1. Li₃YAs₂ [P3̄m1]: CAM-B3LYP calculated min. direct gap 4.410 eV
2. K2CaTa2O7 [I4/mmm]: DFT (r2SCAN) conduction-band effective mass 0.46 m_e
3. CsZnInBr2Cl4 [C2]: DFT (PBEsol) atomic volume 32.5 Å³ per atom
4. Pt₃Pd₆Tl₂Cd [C2/m]: MACE-MPA-0 (machine-learned potential) Hill shear modulus 41.25 GPa, VRH-averaged elastic modulus E 112.2 GPa, highest phonon frequency at q = 0 for the cell used in the calculation 171.5 1/cm, νH 0.360, polycrystalline P-wave velocity 3.659 km/s, aggregate shear-wave velocity VS 1.709 km/s
5. ordered CaGa₁.₅Al₀.₅ [Cm]: DFT (r2SCAN) intrinsic resistivity at 300 K 33.4 uOhm cm
6. CsPbI₃ [I4/mcm]: SG4 atomic volume 47.7 Å³ per atom [observed: CsPbI3 (Pnma): volume 47.46 Å³/atom (295 K, diffraction)]
7. BaMn₂NAs [I4mm]: DFT (PBEsol) formation enthalpy -0.57 eV per atom
8. La₂S₃ [R3̄]: DFT (r2SCAN) atomic volume 31.6 Å³ per atom [observed: La2S3 (Pnma): volume 25.78 Å³/atom (diffraction)]
9. CaAl2C2 [P-3m1], -1.2% biaxial strain in the (0001) plane: DFT (PBEsol) strain energy per atom 4.336 meV per atom, average in-plane stress (tensile positive) -4.455 GPa
10. Sc₃ZnN [Pm3̄m]: hybrid DFT (HSE06) incompressibility 114 GPa
11. Li₂TlAsI₆ [R3̄], +2% strain applied along the [0001] axis: DD-r2SCANH calculated min. direct gap 3.131 eV
12. BaSrInAsO6 [F-43m]: MS-B86bl (remark: doubtful: the gap is so narrow that the bands may be inverted) conduction-band effective mass 0.13 m_e
13. Pd₃Ag₂AuO₆ [P2/m]: DFT-LDA atomic volume 13.1 Å³ per atom
14. WS [P6̄m2]: HSE12 calculated Eg 0.00 eV
15. Sr₂HfTe₄ [Pbam]: DFT (r2SCAN) theoretical density 5.804 g/cm3, mean NN distance 3.008 Å, length of lattice vector a 8.238 Å, lattice parameter b 13.50 Å, c-axis lattice parameter 4.447 Å, mean radius of the first coordination shell around the tellurium site 2.938 Å
16. PdNiSi₂ [Pmm2]: vdW-DF2 atomic volume 14.5 Å³ per atom